Simulation summary

DFT (LDA) gives ordered Cd$_{0.4}$Zn$_{0.6}$S$_{0.2}$Se$_{0.8}$ in Cm a hole eff. mass (directional harmonic avg.) of 0.200 m₀.
B1WC predicts that Al1 Ga1 In1 N3 in P3m1 (-3% biaxial strain in the (11-20) plane, other dimensions held) has a computed minimum direct energy gap of 2.118 eV.
DFT-r2SCAN predicts that cesium cadmium chloride in P6$_{3}$/mmc has a volume per atom of 30.7 Å3/atom. When CsCdCl3 (Pm-3m) is measured, the volume is 28.12 Å³/atom (diffraction).
SevenNet-0 (machine-learned potential) gives Au1 Hf2 Ni1 in Amm2 a lowest q = 0 optical phonon frequency ν$_{opt}$ (minus sign if imaginary) of 66.81 1/cm.
r2SCAN+D3(BJ) gives CaMgSn2O6 in Imm2 (remark: without LO-TO splitting) a highest optical phonon frequency at Γ of 759 1/cm.
DFT-PBEsol predicts that LiAgCu in Imm2 has a bulk resistivity at room temperature of 4.6 μΩ·cm.
DFT-HSE06 gives Pd1 Pt3 Zn4 in P4/mmm a volume per atom of 14.2 Å3/atom.
DFT-PBEsol gives GaGeSb in R-3m (remark: metallic, and in good metals electrons carry most of the heat; the lattice part leaves out scattering by electrons, so may be too high) a lowest q = 0 optical phonon frequency ν$_{opt}$ (minus sign if imaginary) of 38.49 1/cm, a directionally averaged lattice thermal conductivity κ$_{L}$ at 300 K of 16.73 W m⁻¹ K⁻¹, a lattice thermal conductivity perpendicular to the c axis at 300 K of 17.26 W m⁻¹ K⁻¹, a lattice thermal conductivity κ$_{L}$ along c at 300 K of 15.66 W m⁻¹ K⁻¹ and an orientation-averaged phonon thermal conductivity at 300 K for isotopically pure material of 17.29 W m⁻¹ K⁻¹.
DFT (LDA) gives Ag1 Cs1 F6 Pt1 in P312 an average electron effective mass of 2.80 m₀.
PET-OMat-S+D3(BJ) (machine-learned potential) predicts that ordered Cs$_{0.5}$Na$_{0.5}$CdAs in P$\bar{3}$m1 (remark: doubtful: it relaxed to a cell whose proportions differ from the given one's by over 8%) has a lowest q = 0 optical phonon frequency ν$_{opt}$ (minus sign if imaginary) of 50.06 1/cm.
MS1 predicts that Al1 Cu1 Ga1 Hf1 in Pmmm has a density of states within about 0.2 eV of the Fermi energy of 0.324 states/eV per atom and a mean carrier speed at the Fermi energy of 6.629 10⁵ m/s.
DFT (LDA) predicts that Al1 Cl1 I2 in P1 (remark: doubtful: it includes the strain energy of another functional's geometry) has a heat of formation of -1.25 eV per atom.